First-principles data

3C-gallium(III) phosphide was studied in evGW0, where its theoretical band gap Eg equals 2.47 eV. When GaP (F-43m) is measured, the band gap is 2.24 eV (p-type).
Within HSE06, Pb2TmSbO6 in R-3 (remark: 4f levels left out) is found to have a theoretical band gap Eg of 3.98 eV.
S3O8 in P1 was studied in HSE06, where its theoretical band gap Eg equals 6.16 eV.
Within HSE06 with spin-orbit coupling, rock-salt strontium polonide is found to have a theoretical band gap Eg of 1.37 eV.
Within HSE06, TiGeO₄ in Cmmm is found to have a theoretical band gap Eg of 2.90 eV.
Within HSE06, spinel Y2CdS4 in Fd-3m is found to have a theoretical band gap Eg of 2.10 eV.
Re₂H in P3̄m1 was studied in r2SCAN, where its theoretical band gap Eg equals 0.00 eV.
Within HSE06, Hg₄Sb₄O₅Br₆ in P2₁/c is found to have a theoretical band gap Eg of 3.30 eV.
LiBi(CO3)2 in R-3 was studied in r2SCAN, where its theoretical band gap Eg equals 4.26 eV.
YAgS₂ in I4₁md was studied in r2SCAN, where its theoretical band gap Eg equals 1.30 eV.
Sc₂NiPd in Fm3̄m was studied in r2SCAN, where its theoretical band gap Eg equals 0.00 eV.
Within HSE06, BaSnBrCl₃ in P2₁/m is found to have a theoretical band gap Eg of 4.06 eV.
CsNbMoO₆ in P4₁ was studied in r2SCAN, where its theoretical band gap Eg equals 3.15 eV.
YBi₃O₂S₄ in P4mm was studied in HSE06, where its theoretical band gap Eg equals 1.01 eV.
KLuMg(CN₂)F₄ in Pnma was studied in HSE06, where its theoretical band gap Eg equals 5.84 eV.
Sn₂Nb₂O₇ in Fd3̄m was studied in HSE06, where its theoretical band gap Eg equals 1.57 eV. Experiment gives it a band gap of 2.4 eV (pyrochlore).
Within HSE06, AgC₄N₃ (silver tricyanomethanide) in Ima2 is found to have a theoretical band gap Eg of 4.70 eV.
Within HSE06, ZnMo₃S₄ in P1 is found to have a theoretical band gap Eg of 1.64 eV.
wurtzite GeSi in P6₃mc was studied in r2SCAN+rVV10, where its theoretical band gap Eg equals 0.61 eV. As measured, Si0.5Ge0.5 (alloy, amorphous) has an optical gap of 1.43 eV (film, hydrogenated a-Si,Ge:H, about 50 at.% Ge, magnetron sputtered, Tauc plot).
Within DD-r2SCANH with spin-orbit coupling, Ba₂InSbSe₅ in Cmc2₁ is found to have a theoretical band gap Eg of 1.71 eV. Measurements on Ba2InSbSe5 (Cmc21) find a band gap of 1.92 eV (powder).
Ga₄SbAsP₂ in I4̄ was studied in HSE06, where its theoretical band gap Eg equals 1.47 eV.
NiTe₂ (nickel ditelluride) in C2/c was studied in HSE06, where its theoretical band gap Eg equals 0.88 eV. Measurements on NiTe2 (P-3m1) find a band gap of 0 eV (a metal, no gap).
CdGe2O5 in P-1 was studied in HSE06, where its theoretical band gap Eg equals 3.61 eV.
Cs2NaInF6 in Fm-3m was studied in HSE06, where its theoretical band gap Eg equals 7.76 eV.
scheelite-type barium tungstate in I4₁/a was studied in HSE06, where its theoretical band gap Eg equals 6.34 eV.
Ba2LuNbO6 in Fm-3m was studied in HSE06, where its theoretical band gap Eg equals 4.59 eV.
CaAlSiN₃ (CASN) in Cm was studied in HSE06, where its theoretical band gap Eg equals 4.77 eV. Experiment gives CaAlSiN3 (alloy, Cmc21) a band gap of 5.0 eV.
Within r2SCAN+rVV10, Pt₂TiGa in P6₃/mmc is found to have a theoretical band gap Eg of 0.00 eV.
Within HSE06+D3, SbAs (antimony arsenide) in P6₃mc is found to have a theoretical band gap Eg of 0.59 eV. Experiment gives SbAs (R3m) a band gap of 0 eV (metallic, no gap).
beta-zirconium nitride chloride was studied in GW (G0W0 from r2SCAN), where its theoretical band gap Eg equals 2.95 eV. In experiments on it, the band gap is 3.0 eV.
CaTaP₂ in P6₃/mmc was studied in PBE, where its theoretical band gap Eg equals 0.00 eV.
Tl₄GeO₄ in I4̄ was studied in evGW0, where its theoretical band gap Eg equals 3.51 eV.